C7H8BBrO3 (P-1): theory against experiment

Volume: calculated: r2SCAN+rVV10 10.34 Å³/atom | experiment: 11.04 Å³/atom (296 K, diffraction)